Within PBEsol, Fe3Zn (P6_3/mmc, #194) is found to have a volume of 11 Å³/atom. Within r²SCAN+rVV10, La2Sn2O5 (Cmme) is found to have a volume of 20 Å³/atom. Ti2CO2 (Pmn2_1, #31) was studied in r²SCAN+rVV10, where its volume equals 10 Å³/atom. NbVS3 (P6_322, #182) was studied in r²SCAN+rVV10, where its volume equals 17 Å³/atom. Within r2SCAN, Lu2B4O9 (Pc, #7) is found to have a volume of 10 Å³/atom. Within r²SCAN+U, NaMnFe3W2O12 (R3) is found to have a volume of 13 Å³/atom. Ta4CuC3 (P6_3/mmc, #194) was studied in r2SCAN, where its volume equals 12 Å³/atom. Within r²SCAN+U, CuMgCoO3 (P2_1/m, #11) is found to have a volume of 10 Å³/atom. CoPd5Ge3 (R3m, #160) was studied in r2SCAN, where its volume equals 15 Å³/atom. Within r²SCAN+rVV10, La2V5Sb3 (P4mm, #99) is found to have a volume of 22 Å³/atom. PbAu2O5 (C2/c) was studied in r²SCAN+rVV10, where its volume equals 13 Å³/atom. NaSrAuHgAs2 (P3m1, #156) was studied in r²SCAN+rVV10, where its volume equals 23 Å³/atom. Within r²SCAN+rVV10, TiWO5 (I4/m, #87) is found to have a volume of 13 Å³/atom. Within r2SCAN, Ba4CuInBi4 (Cm, #8) is found to have a volume of 40 Å³/atom. Within r2SCAN, CoRh (P6_3/mmc, #194) is found to have a volume of 13 Å³/atom. Mn2GaSi (P4/mmm) was studied in r2SCAN, where its volume equals 13 Å³/atom. MgAs2O6 (P321, #150) (non-spin-polarized) was studied in r²SCAN+U, where its volume equals 10 Å³/atom. Ge2Si (P-3m1, #164) was studied in r2SCAN, where its volume equals 22 Å³/atom. Within r²SCAN+rVV10, NdFeTe3 (P4/nmm, #129) is found to have a volume of 29 Å³/atom. RhVS4 (P-1) was studied in r²SCAN+rVV10, where its volume equals 17 Å³/atom. Within r2SCAN, BaGa5Si3 (P4mm, #99) is found to have a volume of 22 Å³/atom. Within r2SCAN, Ti4CoIr (Cmmm) is found to have a volume of 15 Å³/atom. Within r²SCAN+U, Fe21Ga7O40 (C2, #5) is found to have a volume of 11 Å³/atom. CsRbPa2Te6 (Fm-3m, #225) was studied in r²SCAN+rVV10, where its volume equals 41 Å³/atom. Within r²SCAN+rVV10, CoGaNbS4 (Pc, #7) is found to have a volume of 19 Å³/atom. NiIn2GeO6 (P1, #1) was studied in r²SCAN+U, where its volume equals 11 Å³/atom. Cu5O4 (Pmmm) was studied in r²SCAN+U, where its volume equals 11 Å³/atom. Within r²SCAN+rVV10, ZnFeAuSe3 (Pca2_1, #29) is found to have a volume of 24 Å³/atom. Within r2SCAN, silicon dioxide (Ama2, #40) is found to have a volume of 15 Å³/atom. In experiments on SiO2 (P3121), the volume is 12.58 Å³/atom (diffraction). YAgTa2Te6 (P-1) was studied in r²SCAN+rVV10, where its volume equals 29 Å³/atom. Within r2SCAN, ZnGa2S4 (Fd-3m) is found to have a volume of 19 Å³/atom. Within r2SCAN, Cr6Pt (P4/mmm, #123) is found to have a volume of 13 Å³/atom.